Compound & Symmetry & Case & Functional & Result & measured \\
\hline
LiBaIn2I5 (lithium barium indium iodide) & Cmc21 & - & r²SCAN+rVV10 & density ρ 4.86 g/cc; cohesive energy 3.01 eV atom⁻¹ & - \\
(211) antifluorite Mg2Sn surface & Fm-3m & - & r2SCAN meta-GGA & surface energy 0.78 J/m^2 & - \\
La6O8(O2) & Cm & - & r2SCAN meta-GGA & volume per atom 15.9 Å³ per atom & - \\
La2Ru2Al & Cmce & (010) surface & RPBE & RPBE energy of N2 fragments coadsorbed on neighboring sites -0.88 eV & - \\
La2HfSe5 (lanthanum hafnium selenide) & Pnma & - & HSE06 hybrid DFT & computed minimum direct band gap 1.43 eV & - \\
Zr5Ir3Si (zirconium iridium silicide) & P63/mcm & (11-22) face & r2SCAN meta-GGA & work function 3.89 eV & - \\
cassiterite (SnO2) & - & - & r²SCAN+rVV10 & self-trapped hole (STH) binding energy 0.18 eV; hole polaron level depth (ε_pol − E_VBM) 1.09 eV & - \\
Ac2OsGa & Pmmn & - & r²SCAN+rVV10 & computed Eg 0.00 eV & - \\
simulated CF2I(CN) & - & - & r²SCAN-D4 & lattice energy (U) 47.5 kJ/mol; volume per mole 72.2 cm³/mol & - \\
CaIrO3-type NaMgF3 & - & - & r2SCAN meta-GGA & compression modulus 72 GPa & bulk modulus 54 GPa (powder, high-pressure XRD equation of state extrapolated to zero pressure) \\
Cs2PdF4 (cesium palladium fluoride) & I4/mmm & - & r²SCAN+rVV10 & total magnetic moment per atom 0.00 μB/atom & - \\
Si(111) with 1/3 ML each of H, OH and SH & - & - & DFT (PBEsol) & reaction energy for surface grafting -0.341 eV per site & - \\
LiAlO2 (lithium aluminum oxide) & I41/amd & - & r2SCAN meta-GGA & heat of formation -2.95 eV atom⁻¹ & LiAlO2 (P41212): formation enthalpy -1190 kJ/mol (298 K, Kubaschewski's thermochemical tables) \\
Yb-Pt compound YbPt & Pm-3m & (211) face & r²SCAN+rVV10 & surface energy 1.41 J/m^2 & - \\
Y2O2(SO4) & I-42m & - & r2SCAN meta-GGA & self-trapped hole (STH) binding energy 0.92 eV; hole polaron level depth (ε_pol − E_VBM) 2.43 eV & - \\
GaN: GaN with 1 C and 3 F added, in charge state −1, structure d5d169 & - & - & r2SCAN meta-GGA & E − E_initial -2.04 eV & - \\